lanthanum vanadite in Pm-3m; DFT (PBEsol) (remark: not the ground state; doubtful); net spin moment 0.12 μB per atom
LiMg2Hg in Fm-3m; r2SCAN meta-GGA; V/N 18.9 Å^3/atom
In3GaSb4 in R3m; PET-OMat-S (machine-learned potential); formation energy -0.11 eV/atom
ordered TiSe1.5S0.5, isolated sheet, isotropic in-plane strain of +4.5%; r2SCAN meta-GGA; E_vac − E_CBM 5.73 eV
Cd6Se5Te in R3; PBE0@PBE; calculated VBM–CBM gap 2.12 eV
FeCo7 in P-6m2, biaxially strained by +0.8% in the (0001) plane; DFT (PBEsol) (remark: doubtful); energy difference ΔE with respect to the unstrained lattice 2.048 meV/atom
fcc nickel; DFT-LDA; V/N 10.0 Å^3/atom [experiment: volume 10.94 Å³/atom (diffraction)]
AgCuAl2 in P-6m2, +2% biaxial strain in the (10-10) plane; DFT (PBEsol); cell length c 8.556 angstrom; ρ_calc 6.197 g cm⁻³; mean nearest-neighbour distance 2.629 angstrom; smallest first-neighbour distance of aluminum 2.570 angstrom; maximum distance from Al to its first-shell neighbors 2.907 angstrom; strain along the (10-10) plane normal -1.599 %
BN in F-43m; DFT (PBEsol); calculated smallest direct gap 8.750 eV [experiment: BN (hexagonal (h-BN), P63/mmc): smallest direct gap 6.4 eV (film, 300 K, photocurrent spectroscopy)]
ordered AlSe0.75S0.25 in P3m1, (0001) plane strained biaxially by +3%, remaining dimensions unchanged; revPBE+D3(BJ); electron effective mass m* 0.69 m_e
ScSbO3 in R3m; DFT-LDA (remark: doubtful: it includes the strain energy of another functional's geometry); formation energy -2.56 eV/atom
H2TaNbSe6 in R3; LAK; density of states N(E) averaged over approximately E_F ± 0.2 eV 0.255 states/eV per atom